Calculations on Sc10V4O25 (I-4) with r2SCAN+U yield a volume of 11.0 Å3/atom.

With r2SCAN+U, we obtain for tetragonal Ba2MnUO6 (I4/m) a volume of 15.3 Å3/atom.

With DFT (r2SCAN), we obtain for rhombohedral ScAlF6 (R-3) a volume of 13.0 Å3/atom.

Calculations on orthorhombic KTa2Mo2Si8N16 (Cmcm) with DFT (r2SCAN) yield a volume of 12.3 Å3/atom.

With DFT (r2SCAN), we obtain for orthorhombic InAlCl4 (Pnma) a volume of 29.8 Å3/atom. Experimentally, InAlCl4 (Pnma) has a volume of 29.78 Å³/atom (298 K, diffraction).

Calculations on orthorhombic CsRb2Pd4Sn2 (Fmm2) with r2SCAN+rVV10 yield a volume of 37.1 Å3/atom.

Calculations on cubic Ni3Ga3Si4 (Im-3m) with DFT (r2SCAN) yield a volume of 13.5 Å3/atom.

With DFT (r2SCAN), we obtain for monoclinic Ir2Ga (P2/m) a volume of 14.1 Å3/atom.

Calculations on orthorhombic TlCO3 (Cmcm) with DFT-PBEsol yield a volume of 14.3 Å3/atom.

With r2SCAN+rVV10, we obtain for monoclinic TbLu3Br6 (C2/m) a volume of 29.4 Å3/atom.

Calculations on orthorhombic Er8Os5Cu3 (Pmm2) with DFT (r2SCAN) yield a volume of 21.9 Å3/atom.

With HSE06+D3, we obtain for Li2CdGeS4 (Pmn21) a volume of 20.2 Å3/atom. When it is measured, the volume is 21.10 Å³/atom (296 K, diffraction).

With DFT (r2SCAN), we obtain for tetragonal CsScZr2SbTe (P4mm) a volume of 29.1 Å3/atom.

With r2SCAN+rVV10, we obtain for triclinic Sn2ClF5 (P1) a volume of 16.8 Å3/atom.

With DFT (r2SCAN), we obtain for monoclinic BiZr31O64 (Cm) a volume of 11.4 Å3/atom.

With DFT (r2SCAN), we obtain for monoclinic CdSc4Hf(AsO4)6 (Cm) a volume of 11.8 Å3/atom.